Calculated properties

crystal & space group & case & experiment & functional & remark & result \\
\hline
W2MoS5Se & - & neutral S-on-W antisite (next to 5 S and 1 Se) in a sheet, 27-atom cell & - & GGA-PBE & doubtful & ionization energy 5.21 eV \\
hexagonal C6 Si1 Ti2 W3 & No. 189 & - & - & r²SCAN & - & near-Fermi-level density of states (DOS, window half-width ≈ 0.4 eV) 0.361 states/eV per atom \\
rhombohedral ordered MnS$_{0.5}$Te$_{0.5}$ & No. 160 & (11$\bar{2}$0) surface, 6.3 Å slab & - & GGA-PBE & - & net spin moment 2.33 μB/atom \\
orthorhombic K$_3$TaNb$_2$O$_9$ (potassium tantalum niobium oxide) & No. 65 & - & - & GGA-PBEsol & - & computed band-gap energy 1.69 eV \\
hawleyite (cadmium sulphide) & - & (110) surface, 6.2 Å slab & bulk CdS (cubic, F-43m): band gap = 2.44 eV (0 K value) & HSE & - & computed minimum vertical band gap 2.819 eV \\
TlBiTe2 & R-3m & (11-20) surface, 9.0 Å film & - & MS2 & - & ionization energy 4.52 eV \\
rhombohedral CuTiO$_2$ (copper titanium oxide) & No. 166 & (11$\bar{2}$0) surface, 5.8 Å slab & - & GGA-PBE & - & surface energy σ 1.03 J/m² \\
TaNbN2 & Imm2 & - & - & GGA-PBE & - & length of lattice vector a 2.956 angstrom; length of lattice vector b 5.782 angstrom; cell parameter along the c axis 5.119 angstrom \\
monoclinic ZrO2 & P21/c & (010) surface, 7.9 Å film & ZrO2 (monoclinic, P21/c): mean surface energy = 3.4 J/m² (surface enthalpy, anhydrous surface, averaged over facets, calorimetry on nanoparticles) & SevenNet-l3i5 (machine-learned potential) & - & surface energy σ 2.00 J/m² \\
rhombohedral ordered Ge$_{0.125}$Si$_{0.875}$ & No. 146 & arsenic on the germanium site (AsGe), 1 out of 4 & - & GFN1-xTB (tight binding) & - & near-Fermi-level density of states (DOS, window half-width ≈ 0.4 eV) 0.236 states/eV per atom \\
Ni2GeSi & P21/m & (010) surface, 10.1 Å film & - & GGA-PBE & doubtful: it includes the strain energy of another functional's geometry & surface energy σ 1.62 J/m² \\
hexagonal ScAuGa intermetallic & No. 186 & - & - & GGA-PBE & - & volume per atom 18.6 A^3/atom \\
triclinic ordered PtS$_{0.8}$Se$_{1.2}$ & No. 1 & - & - & MS2 & doubtful & near-Fermi-level density of states (DOS, window half-width ≈ 0.4 eV) 0.150 states/eV per atom \\
2H beta-gallium selenide & - & free-standing 2D crystal, 3L & - & PBE+D3(BJ) & - & mean NN distance 2.468 angstrom; geometric thickness (center to center of the outermost atoms) 20.81 angstrom; average interlayer spacing 7.987 angstrom \\
tetragonal ordered Mg$_{0.5}$Zn$_{0.5}$O & No. 123 & - & - & GGA-PBEsol & - & volume per atom 9.8 A^3/atom \\
β-TaNO & P21/c & F substituting for O, 1 in 8 & - & GGA-PBE & - & length of lattice vector a 5.016 angstrom; length of lattice vector b 5.070 angstrom; cell parameter along the c axis 5.241 angstrom; average nearest-neighbor distance at the 3-coordinate dopant site 2.201 angstrom; lattice volume change on a per-atom basis 0.618 % \\
4H hexagonal silver & - & (10$\bar{1}$0) surface, 7.4 Å slab & - & SCC-DFTB (tight binding) & - & near-Fermi-level density of states (DOS, window half-width ≈ 0.2 eV) 0.336 states/eV per atom \\
monoclinic ordered Ge$_{1.5}$Si$_{1.5}$N$_4$ & No. 9 & aluminum on the germanium site (AlGe) (site 1 of 3), 1 out of 6 & - & LDA & doubtful & M$_{tot}$ per cell 0.410 μ_B; maximum local spin moment 0.072 μ_B \\
rock salt lead selenide & - & (001) surface, 15.5 Å slab & - & optB88-vdW & - & surface energy σ 0.36 J/m² \\
trigonal ordered Ga$_{0.5}$In$_{0.5}$N & No. 156 & oxygen on the nitrogen site (ON) (next to 1 Ga and 3 In), O doping level: 12.5% & - & GGA-PBEsol & - & computed HOMO-LUMO gap 0.000 eV \\
monoclinic aluminum tantalate & No. 12 & (001) surface, 12.3 Å slab & - & GGA-PBEsol & - & conduction band minimum below the vacuum level 3.05 eV \\
B20 MnSi & P213 & (001) surface, 4.4 Å film & - & LDA & - & mean NN distance 2.312 angstrom; z$_{max}$ − z$_{min}$ of the slab's atomic positions 2.906 angstrom; shortest interatomic distance d$_{min}$ 2.279 angstrom \\
orthorhombic lead(II) oxide & No. 31 & - & PbO (P4/nmm): volume = 19.84 Å³/atom (diffraction) & MACE-MPA-0+D3(BJ) (machine-learned potential) & doubtful & volume per atom 18.1 A^3/atom \\
Ge3Si & P-6m2 & P substituting for Ge (site 1 of 3), 1 in 24 & - & r²SCAN & - & energy of substitution 0.41 eV \\